Calculations on ordered ZnS0.5Te0.5 (space group R3m) with PET-OMAD-S (machine-learned potential) yield a mean atomic volume of 23 Å3/atom.

Calculations on LiLaTiO4 (space group P4/nmm) with PBEsol yield a mean atomic volume of 12 Å3/atom. When LiLaTiO4 (P4/nmm) is measured, the volume is 12.28 Å³/atom (diffraction).

Calculations on rutile MgF2 (space group P42/mnm) with LDA yield a mean atomic volume of 10 Å3/atom. When it is measured, the volume is 10.88 Å³/atom (diffraction).

With N12-SX, we obtain for Be2ZnHgS4 (space group P-42m) ((001) plane strained biaxially by +1%) a mean atomic volume of 18 Å3/atom.

With PBEsol, we obtain for α-elemental tin ((001) plane strained biaxially by -2.4%) a mean atomic volume of 34 Å3/atom. When unstrained Sn (Fd-3m) is measured, the volume is 34.19 Å³/atom (diffraction).

Calculations on TaAlN (space group P4/nmm) with TPSS yield a mean atomic volume of 13 Å3/atom.

With r2SCAN+SOC, we obtain for IrRu7 (space group Fm-3m) a mean atomic volume of 14 Å3/atom.

With SOGGA11, we obtain for Ca4Zn3HgAs4 (space group P1) a mean atomic volume of 25 Å3/atom.

Calculations on CaLa2Li3 (space group P4/mmm) with r2SCAN yield a mean atomic volume of 30 Å3/atom.

With r2SCAN, we obtain for Ta2Co3Al (space group Cmmm) a mean atomic volume of 13 Å3/atom.

Calculations on BaPtZn3 (space group I4mm) with PBEsol yield a mean atomic volume of 21 Å3/atom.

With r2SCAN+rVV10, we obtain for Sc6WO12 (space group R-3) a mean atomic volume of 11 Å3/atom. As measured, it has a volume of 11.64 Å³/atom (diffraction).

With PET-MAD-S 1.6 (machine-learned potential), we obtain for molybdenum dinitride (MoN2) (space group Fd-3m) a mean atomic volume of 26 Å3/atom.

With HSE06, we obtain for FeRh3Al2 (space group P4/mmm) (+1.5% [100] uniaxial strain) a mean atomic volume of 13 Å3/atom.

Calculations on La2Ni (space group I4/mcm) with PET-OMat-S (machine-learned potential) yield a mean atomic volume of 27 Å3/atom.

With OFR2, we obtain for molybdenum (Mo) (space group Fddd) a mean atomic volume of 16 Å3/atom. Experimentally, Mo (Im-3m) has a volume of 15.59 Å³/atom (diffraction).